Computed values

According to revPBE, BaZnO2 (barium zincate) [P3m1, #156] (under 0.5 GPa) has a computed VBM–CBM gap of 1.20 eV.
According to DFT-PBE, CuMnTe2 [P-3m1, #164] (applied [11-20]–[0001] shear of +3%) has a density of electronic states g(E) within roughly 0.2 eV on either side of the Fermi level of 0.461 states/eV per atom, a ⟨v_F⟩ of 4.906 10⁵ m/s, a spin polarisation of the electronic states near the Fermi level of 28.90 %, a largest atomic spin magnetic moment of 3.843 μB, an E_strain of 0.955 meV per atom and a shearing stress (τ) of 0.454 GPa.
According to PBE+U, Cs2Bi2Cr2O7 [C2/m] has a unit-cell parameter a of 10.34 Å, a unit-cell parameter b of 6.427 Å, a unit cell dimension c of 8.935 Å and a conventional unit cell angle β of 90.60 deg.
At the DFT-PBE level, Co2Rh3La8C12 [C2/m, #12] shows a net magnetic moment μ of 0.00 μB/atom.
At the DFT (LDA) level, monoclinic PdBi2 (initialized in the C2/m phase) (remark: doubtful: it includes the strain energy of another functional's geometry) shows a formation enthalpy of -0.25 eV/atom.
At the DFT-PBE level, Ga6CrLaSc [F-43m, #216] shows a density of electronic states g(E) within roughly 0.2 eV on either side of the Fermi level of 0.479 states/eV per atom, a spin polarisation of the electronic states near the Fermi level of 36.91 % and a largest atomic spin magnetic moment of 2.060 μB.
At the PBE0@PBE level, ordered Ga0.25Al0.75N [P3m1, #156] shows a computed lowest direct bandgap of 5.375 eV. Measurements on Ga0.25Al0.75N (alloy, P63mc) find a band gap of 5.2 eV (film, doped, 295 K, photoluminescence).
According to DFT-PBE, FeMnBi2O6 [P4/mmm, #123] (under 16 GPa) has a computed VBM–CBM gap of 0.00 eV.
At the GW (G0W0@PBEsol) level, InGaBN3 [P3m1, #156] shows a computed lowest direct bandgap of 1.598 eV.
At the DFT-PBE level, C5Si9 [R3m, #160] shows a density of electronic states g(E) within roughly 0.4 eV on either side of the Fermi level of 0.225 states/eV per atom.
According to DFT-PBEsol, CaHfPt10 [P6/mmm] has a density of electronic states g(E) within roughly 0.4 eV on either side of the Fermi level of 0.750 states/eV per atom.
At the DFT-r2SCAN level, VTiHf2O8 [Cm, #8] (uniaxial [001] strain of -2.25%) shows a volume of 13.0 Å^3/atom.
At the DFT (LDA) level, Sc2Se2Te [R-3m, #166] shows an electron band mass of 0.62 m0.
At the HSE06@PBE level, a two-dimensional crystal of Bi5SbSe9 shows a computed VBM–CBM gap of 1.20 eV.
According to DFT-PBE, CuCo [P-6m2, #187] has a net magnetic moment μ of 0.84 μB/atom.
At the HSE06@PBE level, ZnBa2S3 [Pnma, #62] ((001) plane strained biaxially by -1.5%) shows a computed lowest direct bandgap of 2.998 eV. In experiments on unstrained ZnBa2S3 (Pnma), the band gap is 3.18 eV (powder, optical absorption spectrum).